DFT results

formula & space group & case & theory & remark & result & experiment \\
\hline
TiTaB2 & R-3m & on the lattice of TiTaC2 & DFT (PBE) & - & mean distance to the nearest neighbour 2.195 Å; mean distance from the B site to its 6 nearest neighbours 2.206 Å & - \\
Pt3TeSe5 & P3m1 & under biaxial strain of +2.4% in the (0001) plane, other dimensions fixed & DFT-LDA & - & density of states within about 0.2 eV of the Fermi level 0.355 states/eV per atom & - \\
NbMo7N8 & P3m1 & - & PET-OMat-S (machine-learned potential) & - & energy of formation -0.55 eV per atom & - \\
ordered Ga0.2Al0.8P & Imm2 & ε_[010] = -1%, uniaxial & r2SCAN meta-GGA & doubtful & mean electron mass 0.33 electron masses & - \\
SnSiS & P4/nmm & - & DFT (PBEsol) & - & bulk modulus 52 GPa & - \\
SnGeSi2O8 & Cmm2 & -1% biaxial strain in the (001) plane & r2SCAN meta-GGA & - & lattice constant a 6.062 Å; lattice constant b 6.203 Å; lattice constant c 5.790 Å; density 5.728 g/cm³; mean distance to the nearest neighbour 1.811 Å; shortest distance from O to its first shell of neighbours 1.768 Å & - \\
h-boron nitride & P63/mmc & at 2 GPa & r²SCAN+rVV10 & - & volume 8.5 Å³ per atom & BN (P63/mmc) at ambient pressure: volume = 9.04 Å³/atom (diffraction) \\
Pb2GaNbO6 & P4/mmm & biaxial ε∥ = -0.5%, (100) plane & DFT (PBEsol) & - & volume 12.4 Å³ per atom & - \\
WNi & P4/mmm & - & DFT-LDA & - & lowest optical phonon at the zone centre (negative if imaginary) 168.2 cm⁻¹ & - \\
B1 indium nitride & - & biaxial ε∥ = +0.75%, (001) plane & MACE-MPA-0 (machine-learned potential) & - & energy relative to the unstrained cell 1.266 meV/atom; mean in-plane stress, positive in tension 2.051 GPa & - \\
ordered In0.5Al0.5Sb & F-43m & - & DFT (PBEsol) & - & volume 31.9 Å³ per atom & - \\
LaCeH6 & R-3m & biaxial ε∥ = -1.2%, (11-20) plane & DFT (PBEsol) & - & lattice constant c 18.62 Å; density 6.015 g/cm³; mean distance to the nearest neighbour 2.288 Å; shortest distance from H to its first shell of neighbours 2.264 Å; longest distance from H to its first shell of neighbours 2.748 Å; strain normal to the (11-20) plane 0.758 % & - \\
AlBN2 & P3m1 & - & PET-MAD-S 1.6 (machine-learned potential) & - & volume 8.2 Å³ per atom & - \\
MnHgS2 & P-4m2 & - & PET-OMat-S (machine-learned potential) & not the ground state & shear modulus (Hill average) 15.14 GPa; Young's modulus (Hill average) 41.57 GPa; elastic constant C11 81.46 GPa; elastic constant C12 35.08 GPa; elastic constant C13 48.57 GPa; elastic constant C33 62.45 GPa & - \\
ScZnInO4 & R3m & - & DFT-LDA & without LO-TO splitting & top optical phonon 644 cm⁻¹ & - \\
titanium nitride (TiN) & - & - & DFT (PBE) & - & lattice constant a 4.251 Å; density 5.349 g/cm³; mean distance to the nearest neighbour 2.126 Å & a = 4.23 Å, density = 5.39 g/cm³ \\